Simulation summary

When MoSTe in P3̄m1, No. 164 is calculated with PBE+D3(BJ), the cell volume per atom is 20 Å^3/atom.
When Ni₂AuBi in Fm3̄m, No. 225 is calculated with MACE-MPA-0 (machine-learned potential), the cell volume per atom is 16 Å^3/atom.
When NaMn₂InTe₄ in I4̄2m, No. 121 (+4.5% [110] uniaxial strain) is calculated with SevenNet-l3i5+D3(BJ) (machine-learned potential), the cell volume per atom is 34 Å^3/atom.
We ran DFT (r2SCAN) on B2 RuGa in Pm3̄m, No. 221 and found that its cell volume per atom is 13 Å^3/atom. When it is measured, the volume is 13.64 Å³/atom (diffraction).
We ran DFT-PBEsol on ZrMoN₂ in C2/m, No. 12 (+1.6% equibiaxial strain in (001)) and found that its cell volume per atom is 11 Å^3/atom.
When AgNSe₂ in Imm2, No. 44 is calculated with PBE+D3(BJ), the cell volume per atom is 20 Å^3/atom.
We ran PET-OMAD-S (machine-learned potential) on Rb5NaSe3 in P-62m and found that its cell volume per atom is 40 Å^3/atom.
We ran DFT (LDA) on cubic Na3PSe4 in I-43m and found that its cell volume per atom is 23 Å^3/atom.
When columbite TiO₂ (-3% [010] uniaxial strain) is calculated with SevenNet-0 (machine-learned potential), the cell volume per atom is 10 Å^3/atom. As measured, unstrained TiO2 (P42/mnm) has a volume of 10.40 Å³/atom (diffraction).
We ran PBE+D3(BJ) on PbSiAs₂ in R3m, No. 160 and found that its cell volume per atom is 28 Å^3/atom.
We ran EAM (force field) on Ti₃Cu₂Al in Pmmn, No. 59 (+2.4% [010] uniaxial strain) (remark: doubtful: it relaxed to a cell whose proportions differ from the given one's by over 8%) and found that its cell volume per atom is 16 Å^3/atom.
When Ba3HfZr2O9 in P4/mmm is calculated with DFT-PBEsol, the cell volume per atom is 15 Å^3/atom.